Simulation summary

Within B3LYP, MgBe3S2Te2 (R3m, No. 160) is found to have a theoretical band gap of 3.09 eV. Within LDA, ordered Mg0.5Zn0.5O (P3m1, No. 156) is found to have a theoretical band gap of 1.60 eV. In experiments on Mg0.5Zn0.5O (alloy, P63mc), the band gap is 4.5 eV (film).